* tetragonal Sc3Si2 (P4/mbm, No. 127), neutral V_Sc center (4-fold site), Sc-rich environment, 30 atoms per supercell: PET-MAD-S 1.6 (machine-learned potential) formation energy 2.3 eV
* (1 0 1) ThCr2Si2-type BaRu2As2 surface, 11.8 Å thin film: PBEsol surface energy 1.4 J/m²
* spinel zinc gallate, Zr_Ga center, 1 out of 8: GAM substitution energy -1.2 eV
* tetragonal LaIrSbO (P4/nmm, No. 129): HSE06 calculated band gap 0.0 eV
* (1 0 0) monoclinic WTaAs3 surface (C2/m, No. 12), 16.6 Å thin film: HSE12s density of states within about 0.2 eV of the Fermi level 0.378 states/eV per atom
* YbPb (P4/mmm): MS-PBEl (remark: doubtful: it includes the strain energy of another functional's geometry) formation energy -0.7 eV per atom [expt.: formation enthalpy -116.9 kJ/mol (298 K, Knudsen effusion mass spectrometry)]
* cubic PtPdNi4 (F-43m, No. 216), neutral H_i center, relative to the pure elements, supercell of 24 atoms: OFR2 (remark: doubtful: it includes the strain energy of another functional's geometry) formation energy 0.1 eV
* monoclinic In4HgTe3 (P2/c, No. 13): HSE06 density of states within about 0.4 eV of the Fermi level 0.323 states/eV per atom
* hexagonal CaPt3Al2 (P6/mmm, No. 191): r2SCAN lattice constant a 5.578 Å, lattice constant c 3.922 Å
* (1 0 0) tetragonal LaCoSb2 surface (P4/nmm, No. 129), 6.5 Å thin film: r2SCAN (remark: doubtful) density of states within about 0.2 eV of the Fermi level 0.575 states/eV per atom, spin polarisation near the Fermi level -23.62 %
* strontium peroxide, film with its surfaces parallel to the (100) planes, ca. 10 Å thick, outermost oxygen exchanged for selenium: HSE06 calculated band gap 2.7 eV
* rhombohedral MgPt2Zn2Ga2 (R-3m, No. 166), neutral H_i center, 28-atom supercell: HSE12s density of states within about 0.4 eV of the Fermi level 0.229 states/eV per atom
* CrAl, (110) film, about 11 Å thick, with In for the outermost Al: LDA (remark: doubtful) density of states within about 0.2 eV of the Fermi level 0.825 states/eV per atom, spin polarisation near the Fermi level 1.24 %, largest spin moment on one atom 2.236 μB
* Rb2HgGeSe4, film with its surfaces parallel to the (001) planes, thickness t ≈ 14 Å (ordered-cell indices), Te substitution at the outermost Se sites: r2SCAN (remark: doubtful: the cells may differ in a second way, such as a distortion that only some of them made, so their differences needn't come from the stated change) ionization potential 4.7 eV
* Mo3Rh (Pm-3n): HSE06 (remark: doubtful: it includes the strain energy of another functional's geometry) formation energy 0.0 eV per atom
* (0 0 1) tetragonal Pt2Ni surface (I4_1/amd, No. 141), 5.7 Å thin film: r2SCAN+rVV10 net magnetic moment 0.6 μB per atom